DFT results

r2SCAN gives Hf2Pb3C3Sn2 in R3m (under 2 GPa) a density of electronic states g(E) within roughly 0.2 eV on either side of the Fermi level of 0.466 states/eV per atom.
PBE predicts that Mn3NiCu2Al6 in P2/m (at 4.5 GPa) has an average volume per atom of 12.6 Å³ per atom.
GFN1-xTB (tight binding) gives W3SnS6Se2 in Pm (under biaxial strain of +3% in the (001) plane, other dimensions fixed) a density of electronic states g(E) within roughly 0.4 eV on either side of the Fermi level of 0.176 states/eV per atom.
revPBE predicts that CuAlC2O6 in R-3 has an electron effective mass of 1.21 m_0.
PET-OMat-S (machine-learned potential) gives Ga3PSb2 in Imm2 an enthalpy of formation of -0.20 eV per atom.
LDA predicts that tantalum ditelluride in R-3m has a density of electronic states g(E) within roughly 0.2 eV on either side of the Fermi level of 0.635 states/eV per atom and a mean Fermi velocity ⟨vF⟩ of 5.015 10⁵ m/s.
rev-vdW-DF2 predicts that WTiMo2Te8 in Pmm2 (+0.75% uniaxial strain along [100]) has a density of electronic states g(E) within roughly 0.4 eV on either side of the Fermi level of 0.440 states/eV per atom, a ΔE vs. the undeformed cell of 0.400 meV atom⁻¹ and a uniaxial stress σ (positive in tension) of 0.750 GPa.
PBEsol gives Ta3CN2 in Amm2 a lattice parameter a of 2.911 Å, a cell parameter along the b axis of 9.154 Å, a lattice parameter c of 5.171 Å, a density ρ of 14.05 g/cc, a mean nearest-neighbor separation of 2.087 Å and a min. N–1NN distance of 2.037 Å.
r2SCAN gives platinum a single-crystal elastic constant C44 of 55.77 GPa, a Hill-averaged Poisson ratio of 0.414, an isotropic aggregate VP of 3.964 km s⁻¹, a polycrystalline transverse sound velocity of 1.518 km s⁻¹ and a Debye temperature derived from elastic moduli of 206.0 K. In the lab, Pt (Fm-3m) shows a C44 of 76.5 GPa (fcc), a Poisson's ratio of 0.39, a longitudinal speed of sound of 3.96 km/s (polycrystal, 293 K), a transverse speed of sound of 1.67 km/s (298 K) and a Debye temperature of 225 K (fcc, 298 K).
PBE predicts that PbLa2TiO6 in R-3 has an enthalpy of formation of -2.82 eV per atom.
WC gives PbTiO2Te in P4mm an electron effective mass of 0.58 m_0.
r2SCAN gives Zr3VTi4Si8 in Pmm2 (remark: doubtful: it includes the strain energy of another functional's geometry) an enthalpy of formation of -0.47 eV per atom.